First-principles data

PtS (P42/mmc) | HSE06 | volume 18.6 Å³ per atom [experimental value: volume 18.36 Å³/atom (diffraction)]
rhombohedral Pb3Cl3IBr2 (R3) | r2SCAN+rVV10 | volume 34.2 Å³ per atom
rhombohedral CdZn3S4 (R3m) | OFR2 | volume 20.6 Å³ per atom
orthorhombic Cu2HgSnSe2Te2 (Fmm2) | SevenNet-0 (machine-learned potential) | volume 28.5 Å³ per atom
monoclinic Sc2YGaN4 (C2/m) | vdW-DF3-opt2 | volume 11.8 Å³ per atom
tetragonal ZrNbGe2Sb2 (P4mm) | rev-vdW-DF2 | volume 20.7 Å³ per atom
tetragonal Ta2VRh (P4/mmm) | AM05 | volume 15.4 Å³ per atom
rhombohedral Sn2GeSi (R3m), (0001) biaxial strain, ε = +1.5% | PET-OMAD-S (machine-learned potential) | volume 28.3 Å³ per atom
cubic TiCoCuGa (F-43m), 4 GPa | rMS-RPBEl | volume 12.5 Å³ per atom
rhombohedral GaGeBi (R-3m) | HSE06 | volume 29.0 Å³ per atom
MgZnO2 (Pmmn), +1.5% biaxial strain in the (100) plane | PET-OMat-S (machine-learned potential) | volume 10.1 Å³ per atom
tetragonal KGaSnS4 (I-4), (001) biaxial strain, ε = +1.5% | TM | volume 27.2 Å³ per atom
rhombohedral BaPdO3 (R-3) | r2SCAN | volume 15.4 Å³ per atom
wurtzite cadmium sulfide, (11-20) biaxial strain, ε = +0.5% | MACE-MPA-0 (machine-learned potential) | volume 26.4 Å³ per atom [experimental value: unstrained CdS (P63mc): volume 25.12 Å³/atom (diffraction)]
Sc2InN (C2/m) | SOGGA11 | volume 17.8 Å³ per atom
MnGa4 (Im-3m), +2% biaxial strain in the (001) plane | PET-OMat-S (machine-learned potential) | volume 18.1 Å³ per atom